Computed values

1. triclinic ordered Sn₀.₆Ge₀.₄Se₂ (P-1), neutral point defect Snᵢ, relative to the pure elements, supercell of 30 atoms: DFT (LDA) (remark: doubtful: it includes the strain energy of another functional's geometry) formation enthalpy -1.02 eV
2. orthorhombic CoTeMoO₆ (P2₁2₁2): r²SCAN+rVV10 (remark: not the ground state) harmonic average of the effective mass of holes over crystal directions 5.899 m_e, largest local magnetic moment (spin contribution) 2.646 μB; vs experiment: ordered moment = 3.13 μB (for Co, 10 K, powder neutron diffraction)
3. orthorhombic Au₃In₄Sb₂ (Immm): PET-OMat-S (machine-learned potential) (remark: without LO-TO splitting) top zone-centre optical mode 121 cm-1
4. cubic Sc₆AlGaO (F-43m): DFT-PBEsol B0 85 GPa
5. monoclinic Ba₆SSe₅ (C2/m), point defect Sb_Se (site 2 of 3), 1 of 20 replaced: DFT-PBEsol theoretical largest energy gap near the Fermi level 1.081 eV, theoretical energy of the lowest unoccupied state relative to the highest occupied state 0.081 eV
6. rhombohedral Nb₄Rh (R-3m): hybrid DFT (HSE06) electronic density of states near the Fermi level (within about 0.2 eV) 0.580 states/eV per atom
7. HfCuGaAl (Pmmm), neutral Cu-on-Ga antisite, 32-atom cell, from the pure elements: hybrid DFT (HSE06) (remark: doubtful: it includes the strain energy of another functional's geometry) formation enthalpy 1.00 eV
8. trigonal HfTa₂Cr₈Al (P3m1), point defect Nb_Ta (next to 12 Cr, 3 Hf and 1 Ta), 1 of 6 replaced: r²SCAN+SOC substitution energy 0.25 eV
9. tetragonal ordered Zr₀.₇₅Ti₀.₂₅N(100) (I4/mmm), 9.0 Å thin film: hybrid DFT (HSE06) theoretical band gap 0.00 eV
10. NiSn, (11-20) film, about 14 Å thick: DFT (r2SCAN) electronic density of states near the Fermi level (within about 0.2 eV) 0.523 states/eV per atom
11. trigonal RuIrPd (P3m1), neutral point defect V_Pd (site 1 of 2), 54 atoms per supercell: DFT (r2SCAN) electronic density of states near the Fermi level (within about 0.4 eV) 1.008 states/eV per atom
12. cubic PtBiSe(001) (P2₁3), 9.7 Å thin film: HISS (remark: doubtful: it includes the strain energy of another functional's geometry) E_surf 0.43 J/m2
13. hexagonal Ni₂Mo₃O₈ (P6₃mc), point defect Ga_Ni (4-fold site), 1 of 4 replaced: DFT (r2SCAN) (remark: doubtful: the moment doesn't fit the electron count, so bands are partly filled on this k-mesh) total magnetization of the cell 6.53 μB, largest local magnetic moment (spin contribution) 1.667 μB
14. monoclinic Cd₂HgZn₃Te₆ (Pm), neutral point defect V_Te (site 6 of 6), relative to the pure elements, supercell of 24 atoms: MACE-MPA-0 (machine-learned potential) formation enthalpy 1.57 eV
15. tetragonal Pd₄Au₅(100) (I4/mmm), 8.5 Å thin film: r²SCAN+D3(BJ)-ATM electronic density of states near the Fermi level (within about 0.2 eV) 0.748 states/eV per atom
16. tetragonal Mg₂Pd₃Zn(101) (P4/mmm), 11.4 Å thin film: v2-sregTM (remark: doubtful) electronic density of states near the Fermi level (within about 0.2 eV) 0.345 states/eV per atom
17. BaSrIr2Rh4In8 (P2/m): vdW-DF2 (remark: doubtful: it includes the strain energy of another functional's geometry) formation energy from the elements -0.16 eV per atom
18. triclinic Hf₄Mn₂Fe₃Co₃ (P-1): BEEF-vdW net magnetization 0.72 μB per atom
19. Heusler MnRu₂Ga (Fm-3m): DFT (r2SCAN) (remark: not the ground state) unit-cell parameter a 5.961 Å; vs experiment: a = 5.992 Å (L21, 298 K)
20. hexagonal Sr₅InGa₅ (P-6m2): WC electronic density of states near the Fermi level (within about 0.4 eV) 0.544 states/eV per atom
21. Sc2Rh4Ag2B (I4/mmm): DFT (r2SCAN) electronic density of states near the Fermi level (within about 0.4 eV) 0.357 states/eV per atom, Hill shear modulus 62.94 GPa, E_VRH 168.1 GPa, single-crystal elastic constant C11 282.1 GPa, single-crystal elastic constant C12 81.78 GPa, single-crystal elastic constant C13 138.4 GPa
22. Y2SnTe4 (P-1), Bi substituting for Sn, 1 in 5: r²SCAN+rVV10+SOC (remark: doubtful: it includes the strain energy of another functional's geometry) substitution energy 0.63 eV
23. SrCa5Mg4 (P4/mmm): SevenNet-l3i5 (machine-learned potential) single-crystal elastic constant C44 13.68 GPa, νH 0.317, longitudinal acoustic velocity (polycrystalline average) 4.168 km/s, transverse sound velocity vt of the polycrystalline aggregate 2.157 km/s, elastic-constant Debye temperature TD 220.6 K
24. Mo3Pt2Cu3 (P-4m2), Ga substituting for Pt (next to 8 Cu and 4 Mo), 1 in 8: r²SCAN+SOC electronic density of states near the Fermi level (within about 0.4 eV) 0.574 states/eV per atom
25. BaPdSiGe2 (I4mm), (100) surface, 4.5 Å film: DFT-PBEsol WF 3.63 eV
26. orthorhombic Cs₂As₃ (Fmmm), neutral point defect Fᵢ, 30 atoms per supercell: MS1 theoretical largest energy gap near the Fermi level 0.835 eV, theoretical energy of the lowest unoccupied state relative to the highest occupied state 0.000 eV
27. tetragonal ordered Ta₀.₈Nb₀.₂(001) (I4/m), 11.5 Å thin film: HISS WF 3.74 eV
28. Sr3Cu2Ge3 (Cmcm): optPBE-vdW electronic density of states near the Fermi level (within about 0.4 eV) 0.527 states/eV per atom
29. tetragonal La₂AsSe(001) (I4₁/amd), 9.1 Å thin film: r²SCAN+SOC E_surf 0.62 J/m2
30. BSe (R3m), sheet, 2 layers: rVV10 cleavage energy 0.38 J/m2
31. rhombohedral CuGePSe (R3m): PET-OMAD-S (machine-learned potential) atomic volume 20.1 A^3/atom
32. TaS2 (R-3m), Mn substituting for Ta, 1 in 8: rVV10 (remark: doubtful) total magnetization of the cell 1.502 μB